Simulation summary

BaTiS3 (space group R3m) was studied in DFT-PBE, where its theoretical direct band gap equals 1.199 eV. In experiments on BaTiS3 (quasi-1D hexagonal, P63cm), the band gap is 0.35 eV (polarised infrared transmission).
Within HSEsol, SnSe (space group Fm-3m) (on the lattice of GeSe) is found to have a theoretical E_gap of 0.00 eV. Measurements on unstrained SnSe (orthorhombic layered, Pnma) find a band gap of 0.98 eV (80 K, optical absorption).
Within HSE06@PBE, CdZnSSe (space group No. 25) (under biaxial strain of +1.6% in the (001) plane) is found to have a theoretical E_gap of 1.77 eV. As measured, Cd0.5Zn0.5S0.5Se0.5 (wurtzite, P63mc) has a band gap of 2.43 eV (film, 300 K, optical transmission).
Within BLYP, SrAgSH (space group No. 129) (remark: doubtful: it includes the strain energy of another functional's geometry) is found to have a ΔEf of -0.90 eV atom⁻¹.
Within PBE0@PBE, gamma-TaNO is found to have a theoretical direct band gap of 4.414 eV. When it is measured, the smallest direct gap is 2.59 eV (powder, optical).
PbSrFeBiO₆ (space group No. 216) was studied in DFT (r2SCAN) (remark: not the ground state; doubtful), where its electronic density of states near the Fermi level (within about 0.2 eV) equals 0.075 states/eV per atom and its near-EF spin polarization equals 30.28 %.
Within DFT-PBEsol, Ga₃AlSb₄ (space group No. 8) (under biaxial strain of +1.2% in the (001) plane) is found to have an a-axis lattice constant of 14.54 Å, a b lattice parameter of 4.387 Å, a c-axis lattice parameter of 7.447 Å, a ρ_calc of 5.145 g/cc, a ⟨dNN⟩ of 2.658 Å and a d_min(Sb–first shell) of 2.651 Å.
PbGeCSi (space group P3m1) was studied in DFT (LDA) (remark: without LO-TO splitting), where its highest Γ-point phonon frequency equals 734 cm⁻¹.
Within hybrid DFT (HSE06), LaAs₂FeO₆ (space group No. 160) is found to have a magnetic moment per atom of 0.50 Bohr magnetons per atom.
Within HSE06+D3(BJ), a 2D sheet of GaSe (lattice fixed to that of GaTe) is found to have an ionisation energy of 6.06 eV.
Within DFT (LDA), SbBP₂ (space group No. 164) (lattice fixed to that of AlBP₂) is found to have an electronic density of states near the Fermi level (within about 0.2 eV) of 0.312 states/eV per atom.
Hf₂TiCrN₄ (space group No. 10) was studied in PET-OMat-S (machine-learned potential), where its ΔEf equals -1.43 eV atom⁻¹.